cubic MnKCs<sub>2</sub>F<sub>6</sub>
functional: DFT-HSE06
V/N: 19.0 Å³/atom

PtGd (Pnma, No. 62), r²SCAN-relaxed geometry
functional: RPA
ΔH<sub>f</sub>: -1.23 eV/atom
experimental value: formation enthalpy = -218.6 kJ/mol, or -1.133 eV/atom (powder, direct synthesis calorimetry)

Ti<sub>5</sub>Ge<sub>3</sub> (P6<sub>3</sub>/mcm, No. 193)
functional: revPBE+D3
net magnetic moment μ: 0.00 μB per atom

sodium iodide (Fm-3m, No. 225)
functional: PET-MAD, harmonic, on a structure that the potential relaxed and DFT didn't
remark: without LO-TO splitting
highest-frequency Γ mode without LO–TO splitting: 116 cm^-1
experimental value: NaI (Fm-3m): highest zone-centre phonon = 115 cm⁻¹ (film, far-infrared transmission)

defect chalcopyrite ZnGa2Se4 (I-4)
functional: OFR2
lattice parameter a: 5.512 Å
cell parameter along the c axis: 10.861 Å
experimental value: a = 5.496, c = 10.99 Å (defect chalcopyrite, 298 K, structure assignment uncertain)

CsTa3O6(SeO3)2 (P-3m1)
functional: B3LYP
lattice parameter a: 5.584 Å
cell parameter along the c axis: 11.050 Å
experimental value: a = 5.515, c = 10.571 Å (293 K, diffraction)

pyrochlore lanthanum hafnium oxide (Fd-3m, No. 227)
functional: optB88-vdW
remark: without LO-TO splitting
highest-frequency Γ mode without LO–TO splitting: 747 cm^-1
experimental value: highest zone-centre phonon = 755 cm⁻¹ (pyrochlore, powder, highest Raman-active mode, F2g, Raman spectroscopy)

zinc-blende aluminum arsenide (F-43m, No. 216)
functional: optB86b-vdW
elastic tensor component C<sub>33</sub>: 107 GPa
elastic tensor component C<sub>44</sub>: 53.2 GPa
elastic tensor component C<sub>66</sub>: 53.2 GPa
experimental value: C44 = 57.2 GPa (zinc blende, 300 K)